Ce₂CuS₄ (space group I4/mmm) by GGA-PBEsol -> net moment 0.22 μB per atom
Hf₃VO₈ (space group Pmm2) by WC (remark: doubtful) -> density of states within about 0.4 eV of the Fermi level 0.180 states/eV per atom, spin polarisation near the Fermi level 99.93 %
TaIrAl₂ (space group I-4m2), +1.2% uniaxial strain along [110] by MACE-MPA-0 (machine-learned potential) -> volume 15.4 Å³ per atom
PtCoOSe (space group R3m), +0.75% uniaxial strain along [1-100] by PW91 -> mean Fermi velocity 2.871 10⁵ m/s, energy relative to the unstrained cell 0.287 meV/atom, uniaxial stress, positive in tension 0.867 GPa
wurtzite AlSb, -4.5% biaxial strain in the (0001) plane by GGA-PBEsol -> mean electron mass 0.27 electron masses [measured: unstrained AlSb (F-43m): electron mass 0.3 m_e (approximate)]
SiO₂ (space group C2/c) by r²SCAN -> lattice constant a 8.933 Å, lattice constant b 4.857 Å, lattice constant c 8.684 Å, density 2.298 g/cm³, mean distance to the nearest neighbour 1.608 Å, β of the conventional cell 112.8 ° [measured: SiO2 (amorphous, fused quartz glass): density 2.2 g/cm³ (293 K)]
LaMg₂Al₃ (space group P6/mmm) by GGA-PBEsol -> elastic constant C33 130.8 GPa, elastic constant C44 40.16 GPa, Poisson's ratio (Hill average) 0.224, longitudinal speed of sound in a polycrystal 5.728 km/s, transverse speed of sound in a polycrystal 3.415 km/s, elastic Debye temperature 404.7 K
PbCdTe₂ (space group R-3m) by r2SCAN+rVV10 (remark: doubtful) -> density of states within about 0.2 eV of the Fermi level 0.053 states/eV per atom
MgZnO₂ (space group P3m1), +1.6% uniaxial strain along [0001], other dimensions held by GGA-PBE -> mean distance to the nearest neighbour 2.006 Å, shortest distance from Zn to its first shell of neighbours 2.012 Å, longest distance from Zn to its first shell of neighbours 2.029 Å
Ga₂AlAs₃ (space group P3m1), +1.6% biaxial strain in the (0001) plane by PET-OMAD-S+D3(BJ) (machine-learned potential) (remark: without LO-TO splitting) -> top optical phonon 364 cm⁻¹
cuprite Cu₂O by GGA-PBE (remark: without LO-TO splitting) -> top optical phonon 609 cm⁻¹ [measured: highest zone-centre phonon 605 cm⁻¹ (cuprite, single crystal, infrared reflectance with Kramers-Kronig transformation)]
Ir₂CrO₆ (space group P4₂/mnm) by PBE+U -> lattice constant a 4.549 Å, lattice constant c 9.386 Å
body-centered cubic Ta by GGA-PBEsol -> density of states within about 0.2 eV of the Fermi level 1.305 states/eV per atom, mean Fermi velocity 6.117 10⁵ m/s
Li₂MnF₄ (space group Cmmm), -2% biaxial strain in the (001) plane by MACE-MPA-0 (machine-learned potential) -> volume 11.9 Å³ per atom
SnSi3 (space group R3m) by GGA-PBEsol -> volume 23.3 Å³ per atom
FeCo₃ (space group Cmmm), +0.75% uniaxial strain along [001] by GGA-PBEsol -> longest distance from Fe to its first shell of neighbours 2.499 Å, mean transverse strain -0.224 %
Mo₂ReS₅Se, 2D form by GGA-PBE -> lattice constant a 3.287 Å, lattice constant b 16.70 Å, mean distance to the nearest neighbour 2.411 Å, height between the outermost atoms 3.249 Å
SnSiO₄ (space group I-4), +0.5% biaxial strain in the (110) plane by PBE+D3(BJ) -> mean electron mass 0.61 electron masses
Cd4ZnO5 (space group R-3m), -0.8% biaxial strain in the (0001) plane by GGA-PBEsol -> volume 12.3 Å³ per atom
NaCuSe (space group P4/nmm) by GGA-PBEsol -> energy of formation -0.58 eV per atom
InFeO₃ (space group Pm-3m) by GGA-PBE -> density of states within about 0.2 eV of the Fermi level 0.462 states/eV per atom, spin polarisation near the Fermi level -48.37 %, largest spin moment on one atom 2.509 μB, shear modulus (Hill average) 65.06 GPa, Young's modulus (Hill average) 172.7 GPa, elastic constant C11 244.7 GPa
TaNb2P3 (space group Cc) by BLYP (remark: doubtful: so small a gap may close between the k-points) -> calculated band gap 0.07 eV
chalcopyrite ZnGeSb₂ by GGA-PBE -> density 5.354 g/cm³, mean distance to the nearest neighbour 2.670 Å, lattice constant a 6.198 Å, lattice constant c 12.32 Å, mean distance from the Ge site to its 4 nearest neighbours 2.695 Å
BaMn₂Bi₂ (space group I4/mmm), +3.6% biaxial strain in the (100) plane by SevenNet-l3i5 (machine-learned potential) -> energy relative to the unstrained cell 10.66 meV/atom, mean in-plane stress, positive in tension 1.667 GPa
TiSi₂O₆ (space group C2) by GGA-PBE -> mean distance from the Ti site to its 4 nearest neighbours 1.817 Å
HfSnS4 (space group P-4m2) by r2SCAN+rVV10 -> calculated band gap 0.00 eV
TiSiC₂ (space group P6₃mc), -1.5% uniaxial strain along [0001] by LAK -> volume 11.8 Å³ per atom
anti-Ruddlesden-Popper Ca4Sb2O (space group I4/mmm) by GGA-PBE -> energy of formation -1.63 eV per atom
WZrS4, sheet by MS2 -> density of states within about 0.2 eV of the Fermi level 0.574 states/eV per atom
LuTiSO₆ (space group P312) by MACE-MPA-0 (machine-learned potential) -> volume 10.8 Å³ per atom
ZrN (space group Fm-3m), on the lattice of TiN by r²SCAN -> density of states within about 0.2 eV of the Fermi level 0.252 states/eV per atom, mean Fermi velocity 12.54 10⁵ m/s
Al₃B₃N₅P (space group Amm2) by r²SCAN -> lattice constant a 5.390 Å, lattice constant b 2.714 Å, lattice constant c 17.99 Å, density 2.705 g/cm³, mean distance to the nearest neighbour 1.616 Å